Computed values

According to DFT (PBEsol), V3AsP2 (Cmcm) has a density of states within about 0.4 eV of the Fermi energy of 0.669 states/eV per atom and a VP–VAs mixing energy (P63/mmc endmembers as reference) of 8.065 meV/atom.
According to DFT (PBE), a neutral N vacancy (site 2 of 2) in Ti5CN4 (R-3m) (40-atom cell) has a density of states within about 0.4 eV of the Fermi energy of 0.374 states/eV per atom.
According to DFT-LDA, Se substituting for P (5-fold site) in AgP2 (P21/c) (1 in 16) has a calculated HOMO-LUMO gap of 0.000 eV.
At the DFT-LDA level, cubic TiZrSrBaO₆ (No. 216) shows a cell volume per atom of 13 Å³ per atom.
At the PBEsol+D3 level, epsilon-indium monoselenide shows a calculated width of the largest electronic gap close to E_F of 0.207 eV and a calculated HOMO-LUMO gap of 0.207 eV. Experiment gives InSe (P-6m2) a band gap of 1.31 eV (4 K, near-band-edge photoluminescence peak).
At the WC level, monoclinic Al₄Zn₃Mg₃N₈ (No. 5) (remark: doubtful: it includes the strain energy of another functional's geometry) shows a Mg₃Al₂N₄–Zn₃Al₂N₄ mixing energy (C2/c endmembers as reference) of 14.27 meV/atom.
According to DFT (r2SCAN), a (001) surface slab of chromium dioxide (~7 Å thick, outermost O replaced by Se) has an E_vac − E_F of 5.1 eV.
At the PBE+D3(BJ) level, a 2D sheet of rhombohedral BiSbS₃ (No. 160) (2 ML) (remark: doubtful) shows an E_vac − E_VBM of 5.9 eV.
According to DFT (PBE), the (111) face of cubic Mg₃Pd (No. 221) (7.2 Å slab) (remark: doubtful) has a density of states within about 0.2 eV of the Fermi energy of 0.523 states/eV per atom.
According to DFT (PBE), cubic GaAgCs₂F₆ (No. 225) has a cell volume per atom of 18 Å³ per atom.
At the AM05 level, B2 FeV shows a calculated E_gap of 0.0 eV.
According to revPBE, a (112̄0) surface slab of nickel arsenide (~7 Å thick, outermost Ni replaced by Mn) has a total magnetic moment per atom of 0.6 μ_B/atom.
According to DFT (PBEsol), the (100) face of tetragonal LiBaTeF (No. 129) (6.7 Å slab) has an E_vac − E_VBM of 3.9 eV.
At the PBE+D3 level, a neutral Se-on-S antisite (site 2 of 3) in Zn5S3Se2 (Cm) (30-atom cell, from the pure elements) (remark: doubtful: it includes the strain energy of another functional's geometry) shows a formation energy E_f of 0.4 eV.
At the rVV10 level, the (101̄0) face of delta′-niobium nitride (No. 194) (10.2 Å slab) shows an E_vac − E_F of 4.1 eV. Experiment gives NbN (phase not stated) a work function of 3.92 eV.
At the DFT-LDA level, substitutional Pb on the Sb site (Pb_Sb) in a sheet of BiSbSe₂Te (1 in every 7 substituted) (remark: doubtful) shows an E_vac − E_F of 5.2 eV.
According to DFT (PBEsol), orthorhombic WVSi₄ (No. 65) has a density of states within about 0.2 eV of the Fermi energy of 0.327 states/eV per atom.
According to PBEsol+U, the (0001) face of ilmenite-type cobalt titanate (4.7 Å slab) (remark: doubtful: the cells may be in different spin or electronic states, so their differences needn't come from the stated change) has an E_vac − E_F of 5.5 eV.
At the MACE-MPA-0 (machine-learned potential) level, trigonal Ti₃Sr₂BaO₉ (No. 156) shows a modulus of rigidity (Hill average) of 58.79 GPa, a Hill-averaged Young's modulus of 151.8 GPa, an ω_max(Γ) of the simulation cell of 797.9 cm^-1, a BaTiO₃–SrTiO₃ mixing energy (R3m endmembers as reference) of 5.476 meV/atom, a Poisson's ratio (Voigt–Reuss–Hill average) of 0.291 and a v_L (polycrystal) of 6.181 km/s.
At the PET-OMat-S (machine-learned potential) level, monoclinic Al₉Nb₂Ti (No. 12) shows a cell volume per atom of 16 Å³ per atom.
At the DFT (PBEsol) level, the neutral Hf vacancy (V_Hf) in rhombohedral HfCaAs₂ (No. 166) (biaxial ε_∥ = -0.5% in (0001) ({111} in cubic indices), 28 atoms/cell) shows a density of states within about 0.4 eV of the Fermi energy of 0.377 states/eV per atom.
According to DFT (PBEsol), the (010) surface of Ca2AgGa (Amm2) (4.1 Å film) has a density of states within about 0.2 eV of the Fermi energy of 0.730 states/eV per atom.
At the SCAN level, a neutral Ga-on-Li antisite (next to 8 Ga and 6 Li) in Li3Ga2 (R-3m) (35-atom cell, Ga-rich) (remark: doubtful: it includes the strain energy of another functional's geometry) shows a formation energy E_f of 0.2 eV.
According to DFT (PBE), the (112̄0) face of trigonal Zn₂HgCdS₄ (No. 156) (9.8 Å slab) (remark: doubtful: it includes the strain energy of another functional's geometry) has a γ_surf of 0.3 J m⁻².